Computed values

1. trigonal SnSi2Ge3(11-20) surface (space group P3m1), 8.1-Å-thick slab passivated with hydrogen: GGA-PBEsol electron affinity (EA) 3.42 eV
2. θ-Al2O3 (space group C2/m), (110) surface, 8.5 Å film: GGA-PBEsol electron affinity (EA) 3.18 eV [measured: Al2O3 (phase not stated): electron affinity = 1.92 eV]
3. 3C-SiC(110) surface, 7.7-Å-thick slab passivated with hydrogen: PBE+D3(BJ) electron affinity (EA) 3.08 eV
4. ilmenite CdSnO3(0001) surface (space group R-3), 15.0 Å thin film: vdW-DF-cx electron affinity (EA) 4.87 eV
5. MoTeSe (space group C2/m), sheet, 1 layer: rev-vdW-DF2 electron affinity (EA) 3.91 eV
6. antifluorite Li2Se(111) surface (space group Fm-3m), 13.7 Å thin film: PBEsol+D3(BJ) electron affinity (EA) 1.05 eV
7. rhombohedral cadmium zinc sulfide CdZnS2(11-20) surface (space group R3m), 8.0 Å thin film: GGA-PBEsol electron affinity (EA) 4.16 eV
8. CoIrCl6, In substituting for Ir in a sheet, 1 in 4: GGA-PBE electron affinity (EA) 5.45 eV
9. monoclinic zirconium titanium oxide ZrTiO4(001) surface (space group P21), 5.1 Å thin film: GGA-PBE electron affinity (EA) 1.88 eV
10. gallium phosphide GaP, (110) facet, 3.9 Å thin film: PBE+D3(BJ) electron affinity (EA) 3.58 eV [measured: electron affinity = 3.74 eV ((110) face, photoemission ionisation energy less the band gap)]
11. rhombohedral gallium nitride GaN(11-20) surface (space group R-3m), 6.3 Å thin film: PBE+D3(BJ) electron affinity (EA) 3.47 eV [measured: GaN (wurtzite, P63mc): electron affinity = 4.1 eV (298 K)]
12. akimotoite (MgSiO3), (0001) facet, 9.1 Å thin film: PBEsol+D3 electron affinity (EA) 0.83 eV
13. SnSi3 (space group Fmm2), (010) surface, 19.2 Å film, hydrogen-capped: SCAN electron affinity (EA) 3.86 eV
14. trigonal lead cadmium tin telluride PbCdSnTe3(11-20) surface (space group P3m1), 6.6 Å thin film: r²SCAN (remark: doubtful: the cell's symmetry or starting geometry may have kept it from a lower structure) electron affinity (EA) 4.26 eV
15. monoclinic hafnium zirconium oxide HfZrO4(100) surface (space group P21), 10.2 Å thin film: GGA-PBEsol electron affinity (EA) 3.86 eV
16. CuPt-ordered GaAlAs2(11-20) surface (space group R3m), 12.1 Å thin film: GGA-PBE electron affinity (EA) 4.20 eV
17. orthorhombic Ga2Al3P2As3(100) surface (space group Imm2), 5.9 Å thin film: TPSS electron affinity (EA) 5.04 eV
18. orthorhombic yttrium scandium indium nitride YScInN3(010) surface (space group Imm2), 7.1 Å thin film: r²SCAN electron affinity (EA) 2.35 eV
19. 3R-MoS2 (space group R3m), sheet, 3 layers: optB86b-vdW (remark: doubtful) electron affinity (EA) 4.52 eV [measured: MoS2 (P63/mmc): electron affinity = 4 eV]
20. Sb2Se3, two-dimensional crystal: HSE06+D3(BJ) electron affinity (EA) 4.72 eV
21. trigonal yttrium silver selenide YAgSe2(11-20) surface (space group P3m1), 6.2 Å thin film: HSE06@PBE electron affinity (EA) 3.37 eV
22. rhombohedral GeBiSbTe4 (space group R3m), two-dimensional crystal, 1L: LDA (remark: doubtful) electron affinity (EA) 4.36 eV
23. trigonal Zn2SeS(11-20) surface (space group P3m1), 3.9 Å thin film: PBE0+D3(BJ)-ATM electron affinity (EA) 2.46 eV
24. Sc3InAlN5 (space group I4mm), (110) surface, 8.9 Å film: GGA-PBE electron affinity (EA) 2.96 eV
25. tetragonal PbZrS2F2 (space group P4mm), two-dimensional crystal, 1L: r²SCAN (remark: doubtful) electron affinity (EA) 4.84 eV
26. monoclinic aluminum gallium nitride AlGa3N4(010) surface (space group Cm), 7.9 Å thin film: GGA-PBE electron affinity (EA) 3.77 eV
27. rock-salt NaBr(110) surface, 4.2 Å thin film: r²SCAN electron affinity (EA) 1.81 eV [measured: NaBr (Fm-3m): electron affinity = 0.4 eV (experimental parameter quoted from the review by Poole et al.)]
28. monoclinic CrPS4 (space group C2/m), two-dimensional crystal, 1L: rev-vdW-DF2 electron affinity (EA) 5.19 eV
29. trigonal In2PSb(11-20) surface (space group P3m1), 4.4 Å thin film: GGA-PBE electron affinity (EA) 3.58 eV
30. In2AlP2As (space group Cm), (010) surface, 8.2 Å film: PBE0@PBE electron affinity (EA) 3.34 eV
31. MgZnO2 (space group P3m1), (11-20) surface, 6.6 Å film: PBE0@PBE electron affinity (EA) 3.01 eV
32. 4H-SnS2, two-dimensional crystal, number of layers: 4: PBE+D3(BJ) (remark: doubtful) electron affinity (EA) 5.35 eV [measured: SnS2 (P-3m1): electron affinity = 4.16 eV (single crystal, 300 K, slight surface contamination, possible band bending, XPS and IPES)]